Calculated properties

Calculations on Ba₄Cu₈Te₅Se₃ (space group Pm) with MACE-MPA-0 (machine-learned potential) yield a VRH shear modulus G of 20.01 GPa, a Young's modulus (Voigt–Reuss–Hill average) of 52.86 GPa, an ω_max(Γ) of the simulation cell of 170.4 1/cm, a mixing enthalpy with respect to Pnma BaCu₂Te₂ and Pnma BaCu₂Se₂ of 1.811 meV per atom, a Poisson's ratio (Hill) of 0.321 and a longitudinal sound speed in the polycrystalline material of 3.442 km/s.
With PET-MAD-S 1.6 (machine-learned potential), we obtain for V₄MoIr₅ (space group P4/mmm) a VRH shear modulus G of 116.9 GPa, a Young's modulus (Voigt–Reuss–Hill average) of 304.2 GPa, an elastic modulus C11 of 441.9 GPa, an elastic modulus C12 of 153.2 GPa, an elastic modulus C13 of 172.9 GPa and an elastic modulus C33 of 405.1 GPa.
With DFT-PBEsol, we obtain for double perovskite Ca₂CrSbO₆ a VRH shear modulus G of 91.11 GPa, a Young's modulus (Voigt–Reuss–Hill average) of 232.0 GPa, a max. atomic spin moment m_s of 2.466 μB, a Poisson's ratio (Hill) of 0.274, a longitudinal sound speed in the polycrystalline material of 7.561 km/s and a polycrystalline shear wave velocity of 4.222 km/s. Experimentally, it has an ordered moment of 2.6 μB (for Cr, low-temperature neutron powder diffraction).
Calculations on Sr₂CaNi₉ (space group R3m) with SevenNet-l3i5 (machine-learned potential) yield a VRH shear modulus G of 42.10 GPa, a Young's modulus (Voigt–Reuss–Hill average) of 110.2 GPa, an ω_max(Γ) of the simulation cell of 260.1 1/cm, a mixing enthalpy with respect to R3̄m CaNi₃ and R3̄m SrNi₃ of -3.860 meV per atom, a Poisson's ratio (Hill) of 0.309 and a longitudinal sound speed in the polycrystalline material of 4.751 km/s.
With PET-MAD-S 1.6 (machine-learned potential), we obtain for Ca₄N₂BrI (space group R3̄m) a VRH shear modulus G of 39.10 GPa, a Young's modulus (Voigt–Reuss–Hill average) of 94.95 GPa, an elastic modulus C11 of 120.7 GPa, an elastic modulus C12 of 35.32 GPa, an elastic modulus C13 of 21.38 GPa and an elastic modulus C33 of 104.1 GPa.
With PET-OMat-S (machine-learned potential), we obtain for Zr₃Ni₄Si₄ (space group Immm) a VRH shear modulus G of 100.5 GPa, a Young's modulus (Voigt–Reuss–Hill average) of 250.9 GPa, an ω_max(Γ) of the simulation cell of 390.7 1/cm, a Poisson's ratio (Hill) of 0.248, a longitudinal sound speed in the polycrystalline material of 6.782 km/s and a polycrystalline shear wave velocity of 3.923 km/s.
Calculations on SrCa₂Zn₂ (space group I4/mmm) with MACE-MPA-0 (machine-learned potential) yield a VRH shear modulus G of 9.63 GPa, a Young's modulus (Voigt–Reuss–Hill average) of 25.49 GPa, an elastic modulus C11 of 28.54 GPa, an elastic modulus C12 of 21.19 GPa, an elastic modulus C13 of 19.53 GPa and an elastic modulus C33 of 41.84 GPa.
With MACE-MPA-0 (machine-learned potential), we obtain for K₅LiSbAs (space group R3m) a VRH shear modulus G of 6.50 GPa, a Young's modulus (Voigt–Reuss–Hill average) of 17.07 GPa, an ω_max(Γ) of the simulation cell of 488.5 1/cm, a mixing enthalpy with respect to R3̄m K₅LiSb₂ and R3̄m K₅LiAs₂ of 1.939 meV per atom and a Poisson's ratio (Hill) of 0.314.
Calculations on V₂Fe₃Al (space group P4/mmm) with PET-OMat-S (machine-learned potential) yield a VRH shear modulus G of 92.08 GPa, a Young's modulus (Voigt–Reuss–Hill average) of 237.1 GPa, an elastic modulus C11 of 285.9 GPa, an elastic modulus C12 of 141.9 GPa, an elastic modulus C13 of 128.8 GPa and an elastic modulus C33 of 300.4 GPa.
With PET-MAD-S 1.6+D3(BJ) (machine-learned potential), we obtain for InAl₄P₂Sb₃ (space group Cm) a VRH shear modulus G of 31.97 GPa, a Young's modulus (Voigt–Reuss–Hill average) of 81.53 GPa, an ω_max(Γ) of the simulation cell of 404.4 1/cm, a Poisson's ratio (Hill) of 0.275, a Vickers hardness (empirical model) of 4.828 GPa and a longitudinal sound speed in the polycrystalline material of 4.977 km/s.
With MACE-MPA-0 (machine-learned potential), we obtain for Ag₃PtCu₂Al₁₀ (space group Amm2) a VRH shear modulus G of 15.67 GPa, a Young's modulus (Voigt–Reuss–Hill average) of 44.61 GPa, an ω_max(Γ) of the simulation cell of 317.2 1/cm, a mixing enthalpy with respect to Cmmm Ag₂CuAl₅ and Cmmm Pt₂CuAl₅ of 6.469 meV per atom, a Poisson's ratio (Hill) of 0.423 and a longitudinal sound speed in the polycrystalline material of 4.395 km/s.
With MACE-MPA-0 (machine-learned potential), we obtain for Na₃Li₂SbO₅ (space group Cm) a VRH shear modulus G of 38.51 GPa, a Young's modulus (Voigt–Reuss–Hill average) of 96.00 GPa, an ω_max(Γ) of the simulation cell of 616.1 1/cm, a mixing enthalpy with respect to C2/m Li₅SbO₅ and C2/m Na₅SbO₅ of 31.75 meV per atom, a Poisson's ratio (Hill) of 0.246 and a longitudinal sound speed in the polycrystalline material of 5.784 km/s.
Calculations on LaY₅Ir₂O₁₄ (space group C2/m) with SevenNet-0 (machine-learned potential) yield a VRH shear modulus G of 63.71 GPa, a Young's modulus (Voigt–Reuss–Hill average) of 166.0 GPa, an ω_max(Γ) of the simulation cell of 643.5 1/cm, a Poisson's ratio (Hill) of 0.303, a longitudinal sound speed in the polycrystalline material of 5.791 km/s and a polycrystalline shear wave velocity of 3.079 km/s.
With PET-OMat-S (machine-learned potential), we obtain for In₅GaAl₄P₆Sb₄ (space group Cm) a VRH shear modulus G of 27.04 GPa, a Young's modulus (Voigt–Reuss–Hill average) of 69.40 GPa, an ω_max(Γ) of the simulation cell of 414.8 1/cm, a mixing enthalpy with respect to R3m In₃Al₂P₃Sb₂ and R3m Ga₃Al₂P₃Sb₂ of 10.82 meV per atom, a Poisson's ratio (Hill) of 0.283 and a Vickers hardness (empirical model) of 4.083 GPa.
With DFT-PBEsol, we obtain for Ba₃Sr₃SnGeO₂ (space group R3̄m) a VRH shear modulus G of 33.39 GPa, a Young's modulus (Voigt–Reuss–Hill average) of 80.45 GPa, an elastic modulus C11 of 90.52 GPa, an elastic modulus C12 of 22.84 GPa, an elastic modulus C13 of 23.39 GPa and an elastic modulus C33 of 88.37 GPa.
Calculations on AgCuAl₃ (space group I4mm) with PET-OMat-S (machine-learned potential) yield a VRH shear modulus G of 10.69 GPa, a Young's modulus (Voigt–Reuss–Hill average) of 30.88 GPa, an elastic modulus C11 of 134.4 GPa, an elastic modulus C12 of 83.61 GPa, an elastic modulus C13 of 68.95 GPa and an elastic modulus C33 of 129.7 GPa.